First-principles data

MnCu2Te3 (P21/m, monoclinic) by r2SCAN -> atomic volume 25 Å3/atom
BiCdNi (F-43m, cubic) by r2SCAN+rVV10 -> magnetic moment 0.0 Bohr magnetons per atom
Au17La2 (R-3m, rhombohedral) by r2SCAN -> atomic volume 20 Å3/atom
(20-1) AlCoCe surface (C2/m, monoclinic), spin polarization neglected by r2SCAN -> E_surf 1.3 J m⁻²
IrAsSe (P213, cubic) by QSGW -> minimum direct band gap (QSGW) 2.62 eV
monoclinic double perovskite TaHoSr2O6 by PBEsol -> atomic volume 14 Å3/atom
(122) Mn3Mo3B4 surface (Amm2, orthorhombic) by RPBE -> DFT-RPBE adsorption energy Ead of molecularly adsorbed N2 -0.27 eV
NiTiY (P4/nmm, tetragonal), species: H2 by r2SCAN -> energy release (−ΔE) on reactive uptake of H2 2.28 eV per molecule, first-step H2 uptake by mass 1.03 %
Ge5TeSe4 (Cm, monoclinic) by r2SCAN+rVV10 -> modulus of elasticity in shear 25 GPa, Young's modulus 61 GPa
ZrY3N4 (C2/m, monoclinic), rich: N by r2SCAN -> surface energy of the most stable facet and termination in the N-rich limit 1.23 J m⁻², WF of the most easily formed facet in its most stable termination at the nitrogen-rich chemical potential limit 1.79 eV
YZr4N6 (Cmcm), (154) surface by r2SCAN -> E_surf 1.9 J m⁻²
2H-CuYO2 by r2SCAN -> position of the hole polaron level relative to the valence band edge 0.70 eV, EST(h⁺) 0.19 eV
BiB3O6 (bismuth triborate) (C2, monoclinic) by HSE06 -> calculated direct gap Eg^dir 5.84 eV, calculated fundamental gap including spin–orbit effects 4.79 eV [observed: band gap 4.55 eV (single crystal)]
SnSr2Se4 (Ama2, orthorhombic) by r2SCAN -> ΔE for the lowest-energy site swap of two unlike atoms 2.04 eV
(130) Pd2MgSi surface (Cmcm, orthorhombic) by r2SCAN -> hydrogen adsorption energy calculated with the r²SCAN functional -0.29 eV, sulfur adsorption energy calculated with the r²SCAN functional -1.29 eV, r2SCAN-calculated ΔΔE_ads(H − S) 1.00 eV
Ca3Tl2O6 (Pbam, orthorhombic) by r2SCAN -> ΔHf -2.1 eV per atom
MnPrSi2 (Cmcm, orthorhombic) by r2SCAN (remark: 4f moments left out) -> magnetic moment 0.0 Bohr magnetons per atom [observed: saturation moment per atom 1 μB (powder, in a saturating field, 4.2 K, magnetisation extrapolated to infinite field)]
(211) AuCu3-type Tl3Y surface by r2SCAN -> work function 3.7 eV
MgCa7Ge16O40 (Cm, monoclinic) by r2SCANh -> calculated energy band gap 4.7 eV
RuMnLu (Imma, orthorhombic) by r2SCAN -> maximum on-site magnetic moment 3.47 Bohr magnetons, saturation magnetization 0.00 T, spin polarization ratio at the Fermi energy (absolute value) 0.00 %, E(lowest non-FM order) − E(FM) -192 meV per magnetic atom
(0001) anti-CdI2-type tantalum hemicarbide surface, slab: large by r2SCAN -> hydrogen adsorption energy calculated with the r²SCAN functional -1.36 eV
Sr2SF2 (P-3m1, trigonal) by r2SCAN -> atomic volume 21 Å3/atom
PdK2O2 (Immm, orthorhombic) by r2SCAN -> atomic volume 16 Å3/atom
Nb2ThN4 (Cmcm, orthorhombic) by HSE06 -> calculated energy band gap 0.0 eV
Ti6N5 (C2/m) by PBEsol -> theoretical density 5.33 g/cm³, energy relative to competing phases -37 meV/atom, Fermi-level density of states 0.44 per eV per atom
HgSb2 (P-3m1, trigonal) by r2SCAN+rVV10 -> incompressibility 34 GPa
Ti3CrTe8 (R-3m, rhombohedral) by r2SCAN+rVV10 -> maximum on-site magnetic moment 2.99 Bohr magnetons, saturation magnetization 0.00 T, spin polarization ratio at the Fermi energy (absolute value) 0.00 %, E(lowest non-FM order) − E(FM) -6 meV per magnetic atom
MoSc2O6 (P321, trigonal) by r2SCAN+rVV10 -> ΔHf -3.1 eV per atom
(110) Mo4Y4O11 surface (Pbam, orthorhombic) by r2SCAN+rVV10 (remark: may be polar) -> E_surf 1.9 J m⁻²
(11-20) RuBa4O6 surface (R-3c, rhombohedral) by r2SCAN (remark: on (11−20), C next to Ba, H to O) -> EFS(CH4 dissociation, adjacent fragments, r²SCAN) 0.64 eV
MnWTa4 (P4/mmm, tetragonal) by r2SCAN -> magnetic moment 0.0 Bohr magnetons per atom
Ga3Fe3Mn2 (Pmmm, orthorhombic) by a learned potential, on slabs that it relaxed and DFT didn't -> area-weighted surface energy of the Wulff shape (MLIP-relaxed slabs, no DFT relaxation) 1.79 J m⁻², area fraction of the dominant facet family in the Wulff shape (MLIP-relaxed slabs, no DFT relaxation) 52 %, Wulff shape flatness (MLIP-relaxed slabs, no DFT relaxation) 1.13, elongation of the Wulff construction from slabs optimized with a machine learning interatomic potential but not with DFT 1.04, equilibrium morphology sphericity (slabs optimised by ML potential, not by DFT) 0.94